Calculated properties

crystal	space group	method	volume per atom [Å³ per atom]	lab value
orthorhombic Cs₂CoBr₄	No. 62	r2SCAN meta-GGA	38.4	-
Lu2YAl3	P-3m1	r2SCAN meta-GGA	22.0	-
rhombohedral W₂Mo₂N₃	No. 160	GGA-PBEsol	10.8	-
cubic Li₃Ho₃Bi₄	No. 220	GGA-PBE	24.5	-
RbMn3O6	P2/m	r2SCAN meta-GGA	13.1	-
tetragonal SrGa₂Te₄	No. 82	r2SCAN+rVV10	34.0	SrGa2Te4 (Cccm): volume 32.54 Å³/atom (diffraction)
orthorhombic V₂B₃	No. 63	GGA-PBE	8.3	volume 8.41 Å³/atom (diffraction)
tetragonal Ba₂CrF₆	No. 139	r2SCAN+U	15.5	-
cubic Hf₂Ru₃RhSi₂	No. 224	GGA-PBE	14.9	-
orthorhombic PtGaAl	No. 35	r2SCAN meta-GGA	16.9	-
Gd2FeIr3Si4	P-4m2	r2SCAN meta-GGA	16.2	-
orthorhombic Cs₅Fe₄S₉	No. 71	r2SCAN meta-GGA	31.3	-
orthorhombic CsFeOS	No. 46	r2SCAN meta-GGA	23.1	-
orthorhombic MgPb₅	No. 63	r2SCAN meta-GGA	31.7	-
double perovskite strontium copper tungstate	-	r2SCAN+rVV10	12.3	volume 12.32 Å³/atom (diffraction)
Mg5Be3B12	R-3m	GGA-PBE	9.2	-